Simulation summary

## Zr2Ru3In in P4/mmm, on the lattice of Ta2Ru3In
LDA results
density of states N(E) averaged over approximately E_F ± 0.2 eV: 0.368 states/eV per atom

## Au3AsTe4 in I-42m, on the lattice of Cu3AsTe4
HSE12s results
density of states N(E) averaged over approximately E_F ± 0.2 eV: 0.135 states/eV per atom

## tungsten oxide W₂O₃ in P6₃/mmc, #194
rVV10 results
density of states N(E) averaged over approximately E_F ± 0.2 eV: 0.596 states/eV per atom

## S₃TeZr₂ in P3m1, #156, +1% (0001) biaxial strain
LAK results
density of states N(E) averaged over approximately E_F ± 0.2 eV: 0.187 states/eV per atom

## MoRu₃Al₂ intermetallic in P4/mmm, #123, in the unit cell of MoRu₃Si₂
GGA-PBEsol results
density of states N(E) averaged over approximately E_F ± 0.2 eV: 0.668 states/eV per atom

## S₂Se₂SnV in P3̄m1, #164
LDA results
density of states N(E) averaged over approximately E_F ± 0.2 eV: 0.318 states/eV per atom
degree of spin polarisation around E_F: 48.79 %
maximum local spin moment: 0.991 μB

## calcium nickel silicide CaNi₂Si in R3̄m, #166
LDA results
density of states N(E) averaged over approximately E_F ± 0.2 eV: 0.579 states/eV per atom
mean Fermi velocity ⟨v_F⟩: 5.325 10⁵ m/s

## AlBGa₂Sb₄ in P3m1, #156, +1% (0001) biaxial strain
rev-vdW-DF2 results
density of states N(E) averaged over approximately E_F ± 0.2 eV: 0.053 states/eV per atom
strain-induced change in total energy: 2.140 meV atom⁻¹
mean in-plane stress σ_∥ (positive = tensile): 1.183 GPa

## Ta₅Pt intermetallic in C2/m, #12
N12 results
density of states N(E) averaged over approximately E_F ± 0.2 eV: 0.668 states/eV per atom

## CdBePH in P3m1
GGA-PBEsol results
density of states N(E) averaged over approximately E_F ± 0.2 eV: 0.171 states/eV per atom
mean Fermi velocity ⟨v_F⟩: 4.931 10⁵ m/s
Voigt–Reuss–Hill shear modulus: 23.47 GPa
modulus of elasticity (Hill average): 63.16 GPa
elastic stiffness constant C11: 128.4 GPa
elastic stiffness constant C12: 85.12 GPa

## SnCuGe in F-43m
GGA-PBEsol results
remark: doubtful
density of states N(E) averaged over approximately E_F ± 0.2 eV: 0.491 states/eV per atom
mean Fermi velocity ⟨v_F⟩: 9.931 10⁵ m/s

## TaWTi2C4 in R3m
GGA-PBEsol results
density of states N(E) averaged over approximately E_F ± 0.2 eV: 0.342 states/eV per atom
Voigt–Reuss–Hill shear modulus: 210.2 GPa
modulus of elasticity (Hill average): 515.4 GPa
elastic stiffness constant C11: 587.6 GPa
elastic stiffness constant C12: 158.3 GPa
elastic stiffness constant C13: 197.1 GPa

## BaGa3Al4 in P4/mmm
vdW-DF-cx results
density of states N(E) averaged over approximately E_F ± 0.2 eV: 0.230 states/eV per atom

## Heusler Co₂FeGe in Fm3̄m, #225
PBEsol+SOC results
density of states N(E) averaged over approximately E_F ± 0.2 eV: 1.099 states/eV per atom
maximum local spin moment: 2.796 μB
maximum absolute m_orb over all atomic sites: 0.071 μB

## Hf₂V₃Cu intermetallic in R3̄m, #166, in the unit cell of Hf₂V₃Pt
r²SCAN results
density of states N(E) averaged over approximately E_F ± 0.2 eV: 1.055 states/eV per atom
directionally averaged bare plasma frequency: 3.530 eV
ħω_p,ab: 3.544 eV
bare c-axis plasma frequency ω_p,c: 3.501 eV
orientationally averaged ρλ figure of merit: 11.17 10⁻¹⁶ Ω m²
ρ_0λ within the basal plane: 11.01 10⁻¹⁶ Ω m²

## Co₂FeAl intermetallic in Fm3̄m, #225, uniaxial [001] strain of -2.4%
GGA-PBEsol results
density of states N(E) averaged over approximately E_F ± 0.2 eV: 0.288 states/eV per atom
mean Fermi velocity ⟨v_F⟩: 5.835 10⁵ m/s
degree of spin polarisation around E_F: 49.45 %
maximum local spin moment: 2.721 μB
strain-induced change in total energy: 3.666 meV atom⁻¹
tension-positive uniaxial stress: -4.595 GPa
observed: CoFe0.5Al0.5 (Pm-3m): ordered moment = 2.68 μB (film, 10 nm, for Fe, 300 K, XMCD sum rules)

## MgZrAuZn in F-43m
WC results
density of states N(E) averaged over approximately E_F ± 0.2 eV: 0.414 states/eV per atom
mean Fermi velocity ⟨v_F⟩: 5.632 10⁵ m/s

## LuNi₄Sn intermetallic in Cmmm, #65
GGA-PBEsol results
density of states N(E) averaged over approximately E_F ± 0.2 eV: 0.746 states/eV per atom
Voigt–Reuss–Hill shear modulus: 69.37 GPa
modulus of elasticity (Hill average): 181.2 GPa
Poisson's ratio (Voigt–Reuss–Hill average): 0.306
longitudinal sound velocity v_l (polycrystalline): 4.953 km s⁻¹
shear sound speed (polycrystalline): 2.619 km s⁻¹

## Ba2Zn2SiPb in P-6m2
LAK results
density of states N(E) averaged over approximately E_F ± 0.2 eV: 0.260 states/eV per atom

## Zr₄NiRu intermetallic in I422, #97
HSE06 results
density of states N(E) averaged over approximately E_F ± 0.2 eV: 0.863 states/eV per atom

## MnFe₂ intermetallic in Cmcm, #63, +2.4% (100) biaxial strain
GGA-PBEsol results
density of states N(E) averaged over approximately E_F ± 0.2 eV: 1.249 states/eV per atom
strain-induced change in total energy: 22.38 meV atom⁻¹
mean in-plane stress σ_∥ (positive = tensile): 14.43 GPa

## NbIrCo₂ intermetallic in P4/mmm, #123, +1.6% (110) biaxial strain
r²SCAN+rVV10 results
density of states N(E) averaged over approximately E_F ± 0.2 eV: 0.670 states/eV per atom
mean Fermi velocity ⟨v_F⟩: 3.464 10⁵ m/s
strain-induced change in total energy: 11.34 meV atom⁻¹
mean in-plane stress σ_∥ (positive = tensile): 8.677 GPa

## BaAuMg2Si in I4mm, on the lattice of BaAuIn2Si
r²SCAN results
density of states N(E) averaged over approximately E_F ± 0.2 eV: 0.391 states/eV per atom
directionally averaged bare plasma frequency: 4.146 eV
ħω_p,ab: 3.719 eV
bare c-axis plasma frequency ω_p,c: 4.890 eV
orientationally averaged ρλ figure of merit: 19.27 10⁻¹⁶ Ω m²
ρ_0λ within the basal plane: 21.14 10⁻¹⁶ Ω m²

## Co₂PdPt₅ intermetallic in I4/mmm, #139
r²SCAN+rVV10 results
density of states N(E) averaged over approximately E_F ± 0.2 eV: 0.773 states/eV per atom
degree of spin polarisation around E_F: -19.81 %
maximum local spin moment: 2.267 μB

## aluminum ruthenium arsenide AlRuAs in P4/nmm, #129, in the unit cell of MgRuAs
HSEsol results
density of states N(E) averaged over approximately E_F ± 0.2 eV: 0.105 states/eV per atom

## CGeSi in Imm2, #44, ε = +3% along [100], all other strain components zero
r²SCAN+rVV10 results
density of states N(E) averaged over approximately E_F ± 0.2 eV: 0.020 states/eV per atom
strain-induced change in total energy: 11.24 meV atom⁻¹
tension-positive uniaxial stress: 8.299 GPa

## Ta₂PdAu₃ intermetallic in P4mm, #99
LDA results
density of states N(E) averaged over approximately E_F ± 0.2 eV: 0.651 states/eV per atom

## Mg2HgO3 in I4/mmm
r²SCAN results
density of states N(E) averaged over approximately E_F ± 0.2 eV: 0.042 states/eV per atom

## B3GaAs4 in P3m1
LDA results
density of states N(E) averaged over approximately E_F ± 0.2 eV: 0.109 states/eV per atom

## TiIrCoAl in F-43m
r²SCAN results
density of states N(E) averaged over approximately E_F ± 0.2 eV: 0.270 states/eV per atom
mean Fermi velocity ⟨v_F⟩: 4.583 10⁵ m/s
degree of spin polarisation around E_F: 99.89 %
maximum local spin moment: 1.292 μB

## tungsten tantalum vanadium carbide W₂TaVC₄ in R3̄m, #166
HSE06 results
density of states N(E) averaged over approximately E_F ± 0.2 eV: 0.361 states/eV per atom

## ZrMg₂Ga intermetallic in I4/mmm, #139, in the unit cell of ZrIn₂Ga
HSEsol results
density of states N(E) averaged over approximately E_F ± 0.2 eV: 0.812 states/eV per atom
mean Fermi velocity ⟨v_F⟩: 3.843 10⁵ m/s